Q: What does TPSS give for IrInAs (F-43m)?
A: The V/N is 20 A^3/atom.

Q: What does PBE give for ScTe (P63/mmc)?
A: The average DOS within approximately ±0.2 eV of the Fermi level is 0.583 states/eV per atom.

Task: estimate the MACE-MPA-0 (machine-learned potential) result for NaFe2O3 (P-3m1) (+0.75% uniaxial strain along [1-100]) (remark: not the ground state).
Answer: E_strained − E_unstrained 0.266 meV/atom and applied uniaxial stress (σ > 0 for tension) 1.003 GPa

Task: estimate the PBEsol result for cubic K2TeCl6 (Fm-3m).
Answer: V/N 28 A^3/atom
Experiment gives it a volume of 28.96 Å³/atom (diffraction).

Q: What does mBJ give for BaSnHfZrO6 (I-4)?
A: The calculated lowest direct bandgap is 3.495 eV.

Task: estimate the PBEsol result for MgB2TiO6 (R-3).
Answer: formation energy per atom -2.8 eV atom⁻¹

Task: estimate the PBE result for MgZnO2 (P3m1) (+1.6% biaxial strain in the (0001) plane) (remark: without LO-TO splitting).
Answer: highest-frequency Γ mode without LO–TO splitting 504 cm-1

Q: What does MACE-MPA-0 (machine-learned potential) give for CsCeO2 (P4/mmm) (remark: doubtful: it relaxed to a cell whose proportions differ from the given one's by over 8%)?
A: The V/N is 25 A^3/atom.

Task: estimate the LDA result for ordered Ga0.5In0.5P (P3m1).
Answer: V/N 22 A^3/atom

Task: estimate the r2SCAN result for NbMo5N6 (C2/m) ([001] axis strained uniaxially by -3%).
Answer: first-shell Mo bond distance (max.) 2.231 Å and mean lateral strain ε_lat 0.751 %

Task: estimate the PBE result for a two-dimensional (2D) nanosheet of TiMo2Se6 (at the lattice parameters of TiMo2S6).
Answer: average DOS within approximately ±0.2 eV of the Fermi level 0.374 states/eV per atom

Task: estimate the PBE+D3(BJ) result for HfNbSn2S8 (Cm) ((100) in-plane biaxial strain of -0.5%).
Answer: average DOS within approximately ±0.4 eV of the Fermi level 0.214 states/eV per atom, E_strained − E_unstrained 0.561 meV/atom and average of the two in-plane principal stresses (tension taken as positive) -0.697 GPa

Q: What does PBEsol give for YSb5O12 (R-3m)?
A: The mass density is 6.039 g/cm^3, the mean nearest-neighbour (NN) spacing is 2.020 Å, the length of lattice vector a is 7.287 Å, the lattice parameter c is 15.96 Å and the average Y-site bond length (12 nearest neighbors) is 2.606 Å.

Task: estimate the vdW-DF-cx result for a two-dimensional (2D) nanosheet of GaSBr (biaxial strain ε∥ = +1%).
Answer: calculated VBM–CBM gap 1.5 eV

Task: estimate the PBE result for ordered Ca0.5Sr0.5TiO3 (Pmm2) ((001) in-plane biaxial strain of -1.5%).
Answer: length of lattice vector a 3.820 Å, b lattice parameter 7.639 Å, lattice parameter c 4.276 Å, mass density 4.251 g/cm^3, mean nearest-neighbour (NN) spacing 1.990 Å and minimum first-shell coordination distance d_min of O 1.789 Å

Q: What does PBE give for Na2KS3 (Amm2) ([100] axis strained uniaxially by +2.25%)?
A: The length of lattice vector a is 5.769 Å, the b lattice parameter is 13.63 Å, the lattice parameter c is 7.980 Å, the mass density is 1.918 g/cm^3, the mean nearest-neighbour (NN) spacing is 2.564 Å and the minimum first-shell coordination distance d_min of S is 2.141 Å.

Q: What does LDA give for TiClF (P6_3/mmc)?
A: The length of lattice vector a is 4.039 Å, the lattice parameter c is 7.748 Å, the mass density is 3.103 g/cm^3 and the mean nearest-neighbour (NN) spacing is 2.069 Å.

Q: What does GFN1-xTB (tight binding) give for W2MoS6 (P3m1) (+3% biaxial strain in the (0001) plane) (remark: doubtful: it relaxed to a cell whose proportions differ from the given one's by over 8%)?
A: The V/N is 18 A^3/atom.

Q: What does LDA+SOC give for a sheet of LiBiBr4 (+1% biaxial strain in its plane) (remark: doubtful)?
A: The hole conductivity effective mass (directional harmonic mean) is 1.176 m_0.

Q: What does PBE give for In4As2NSb (Pm)?
A: The average DOS within approximately ±0.2 eV of the Fermi level is 0.121 states/eV per atom.

Task: estimate the PBEsol result for SnGeSi3 (Cm).
Answer: V/N 23 A^3/atom

Task: estimate the PW91 result for ordered Co2Ge0.25Si0.75 (Pm).
Answer: magnetization M 0.2 μ_B/atom

Task: estimate the PET-MAD-S 1.6 (machine-learned potential) result for InLiO (P4/mmm) (under an applied pressure of 10 GPa).
Answer: V/N 12 A^3/atom

Task: estimate the PBE result for FePt2Ni9 (P4/mmm).
Answer: magnetization M 0.8 μ_B/atom